Calculations on the TaPt2 (001) surface (space group Pnma) (t_film = 17.0 Å) with PBEsol yield a surface energy of 2.44 J/m2.
Measurements on UAsS (P4/nmm) find a saturation moment per atom of 0.39 μB (4.2 K, spontaneous moment from easy-axis magnetisation). With HISS, we obtain for UAsS (space group P4/nmm) a magnetic moment of 0.91 μB/atom.
With SevenNet-0 (machine-learned potential), we obtain for neutral antisite indium on the phosphorus sublattice (site 2 of 3) in InGa6P3Sb4 (space group Cm) (42-atom cell, μi = μi(pure element)) a formation energy of 1.34 eV.
Calculations on Ta3Nb2TiC6 (space group P-1) with AM05 yield a density of states within about 0.4 eV of the Fermi level of 0.336 states/eV per atom.
With r²SCAN, we obtain for a mercury substitutional on aluminum in SrAl2Se4 (space group Cccm) (1 out of 16) a substitution energy of 3.63 eV.
Calculations on a molybdenum substitutional on vanadium in VNbCSn (space group P-3m1) (1 out of 8) with PBEsol yield a substitution energy of 0.66 eV.
Calculations on a neutral Cu interstitial in LaY2Cu2Al7 (space group C2/m) (36-atom cell) with r²SCAN yield a density of states within about 0.4 eV of the Fermi level of 0.354 states/eV per atom.
Calculations on a sulfur substitutional on oxygen (site 1 of 3) in Y3O4Cl (space group Cmcm) (1 out of 16) with r²SCAN yield a substitution energy of 2.92 eV.
With PBEsol, we obtain for a cobalt substitutional on copper (site 2 of 3) in AgCu7 (space group Fmmm) (1 out of 28) a density of states within about 0.4 eV of the Fermi level of 0.376 states/eV per atom, a spin polarisation near the Fermi level of -17.42 % and a largest spin moment on one atom of 1.016 μB.
With PBEsol, we obtain for SrCaAuZn (space group Amm2) a formation energy of -0.48 eV/atom.
With r²SCAN, we obtain for the HfRuPdGa (100) surface (space group I-4m2) (t_film = 10.5 Å) a mean distance to the nearest neighbour of 2.678 Å, a distance between the film's outermost nuclei of 8.616 Å and a shortest distance between two atoms of 2.618 Å.
With PET-OMat-S (machine-learned potential), we obtain for BaMnFeAs2 (space group I-4m2) (remark: doubtful: it relaxed to a cell whose proportions differ from the given one's by over 8%; without LO-TO splitting) a highest zone-center phonon of 269 cm-1.
Calculations on a nanosheet of ThNI with r2SCAN+rVV10 yield an electron affinity of 3.06 eV.
With HSE06, we obtain for Ga6PNAs3Sb (space group Pm) (remark: doubtful: it includes the strain energy of another functional's geometry) an energy of mixing from Ga6P2As3Sb and Ga6N2As3Sb in the Pmm2 structure of 15.04 meV/atom.
With PBEsol, we obtain for CdSn4Te5 (space group I4) a lattice constant a of 9.837 Å, a lattice constant c of 6.238 Å, a density of 6.741 g/cm³, a mean distance to the nearest neighbour of 3.068 Å and a shortest distance between two atoms of 3.035 Å.
With PBEsol, we obtain for Sr2CaGeTe4 (space group P2/m) a calculated band gap of 1.67 eV.